| Compound | Space group | System | Method | Remark | Result | expt. |
|---|---|---|---|---|---|---|
| Ba₄PbO₅ | I4 | +2% equibiaxial strain in (001) | evGW0@r2SCAN | - | calculated band gap 3.63 eV | - |
| LiAg₂NbSe₂S₂ | P2 | - | DFT-r2SCAN | - | directionally averaged hole effective mass (harmonic mean) 0.796 m0; largest normal-mode wavenumber at the simulation cell's Brillouin-zone center 434.0 cm^-1; enthalpy of mixing ΔH_mix from the P4̄2m end members LiAg₂NbSe₄ and LiAg₂NbS₄ -2.728 meV atom⁻¹ | - |
| CoMn₃B₂ | Fmm2 | - | r2SCAN-L | doubtful: it includes the strain energy of another functional's geometry | formation energy from the elements -0.29 eV atom⁻¹ | - |
| h-BN | - | +1.2% equibiaxial strain in (0001) | rev-vdW-DF2 | doubtful: two programs disagree under rev-vdW-DF2 | lattice thermal conductivity (κxx + κyy + κzz)/3 at 300 K 384.0 W/mK; 300 K lattice thermal conductivity (LTC) transverse to the c axis 571.9 W/mK; lattice contribution to the c-axis thermal conductivity at 300 K 8.263 W/mK; κl,avg (300 K, no isotope scattering) 440.9 W/mK | unstrained BN (P63/mmc): thermal conductivity = 390 W/(m K) (polycrystal, in the basal plane, 295 K, steady state); unstrained BN (hexagonal (α-BN), P63/mmc): thermal conductivity = 2.9 W/(m K) (along c); unstrained BN (α (hexagonal), P63/mmc): thermal conductivity = 20 W/(m K) (ceramic) |
| ordered In₀.₅Al₀.₅Bi | I4̄2d | - | DFT-PBEsol | - | lowest zone-center optical phonon frequency (negative if imaginary) 26.20 cm^-1 | - |
| MgAl₂O₄ | Imma | - | DD-RSH-CAM | - | calculated minimum vertical band gap 8.869 eV | - |
| Cr3Si-type V₃Pt | - | +0.8% equibiaxial strain in (001) | DFT-r2SCAN | - | V/N 13.8 Å^3/atom | unstrained V3Pt (Pm-3n): volume = 13.89 Å³/atom (diffraction) |
| ordered Hg₀.₅Zn₀.₅S₀.₅Se₀.₅ | R3m | - | Stillinger-Weber (force field) | - | B0 71 GPa | - |
| ordered Sn₀.₅Si₀.₅O₂ | Pmmm | - | r2SCAN+D3(BJ)-ATM | - | formation energy from the elements -2.16 eV atom⁻¹ | - |
| In2Al | I4/mcm | - | rev-vdW-DF2 | - | formation energy from the elements 0.08 eV atom⁻¹ | - |
| Tl₂PdCl₃Br | Amm2 | +1.6% [001] uniaxial strain | MACE-MPA-0 (machine-learned potential) | - | energy difference ΔE with respect to the unstrained lattice 0.332 meV atom⁻¹; uniaxial stress σ (positive in tension) 0.203 GPa | - |
| ZnY₂GeO₆ | R3̄ | - | PET-OMat-S (machine-learned potential) | - | V/N 11.6 Å^3/atom | - |
| Cs₂KRhF₆ | Fm3̄m | - | PET-MAD-S 1.6+D3(BJ) (machine-learned potential) | - | formation energy from the elements -2.71 eV atom⁻¹ | - |
| Pd3Cu | P4/mmm | - | r2SCAN+SOC | - | N(E) within ~0.4 eV of EF 1.307 states/eV per atom | - |
| Cs₄AuI₂Cl | P2/m | - | DFT-r2SCAN | - | V/N 51.8 Å^3/atom | - |
| Si₄CGe₃ | P3m1 | - | DFT-HSE06 | - | N(E) within ~0.2 eV of EF 0.077 states/eV per atom | - |
| Sr3CaSiGeO8 | C2 | - | MACE-MPA-0 (machine-learned potential) | - | B0 80 GPa | - |
| ordered GaAs₀.₈Sb₀.₂ | R3m | at p = 1.5 GPa | PBE0 | - | calculated band gap 1.19 eV | - |
| LuSc₃Ti₂Co₆ | Cm | - | MACE-MPA-0 (machine-learned potential) | - | B0 117 GPa | - |
| ScHfGe₄ | Pm | - | DFT-HSE06 | - | V/N 18.0 Å^3/atom | - |
| NbSbS | Immm | - | DFT-HSE06 | - | calculated band gap 0.00 eV | - |
| ordered Mg₀.₂Zn₀.₈S₀.₂Se₀.₈ | R3m | - | PET-OMAD-S (machine-learned potential) | - | V/N 22.4 Å^3/atom | - |
| TiCu2Sn | P4/mmm | - | SevenNet-l3i5 (machine-learned potential) | - | V/N 15.9 Å^3/atom | - |
| Ba2OBrI | C2/m | - | DFT-r2SCAN | doubtful: two programs disagree under PBEsol | mean nearest-neighbour (NN) spacing 2.805 Å | - |
| stannite Cu₂CoGeSe₄ | - | - | DFT-PBEsol | - | formation energy from the elements -0.18 eV atom⁻¹ | - |
| NaK₄NBr₂ | R3̄m | - | MACE-MPA-0 (machine-learned potential) | doubtful: it relaxed to a cell whose proportions differ from the given one's by over 8% | formation energy from the elements -0.64 eV atom⁻¹ | - |
| PbSi4O9 | C2 | - | DFT-r2SCAN | - | lowest zone-center optical phonon frequency (negative if imaginary) 56.51 cm^-1 | - |
| ordered In₀.₅Al₀.₅P₀.₅As₀.₅ | P3m1 | at p = 2 GPa | DFT-r2SCAN | - | calculated minimum vertical band gap 1.853 eV | - |
| Zr2As | I4/mmm | +2% uniaxial strain along [001] | DFT-r2SCAN | - | lowest zone-center optical phonon frequency (negative if imaginary) 96.79 cm^-1 | - |
| LaVO₄ | P4/nbm | at p = 1.5 GPa | DFT-HSE06 | doubtful: it includes the strain energy of another functional's geometry | enthalpy difference with respect to the I41/amd structure 77.89 meV atom⁻¹ | - |
| AgBC₄N₄ | P4̄3m | -2% [001] uniaxial strain | DFT-HSE06 | - | calculated band gap 5.93 eV | - |
| ScInO₃ | Pna2₁ | - | RS-DDH | - | calculated band gap 4.77 eV | - |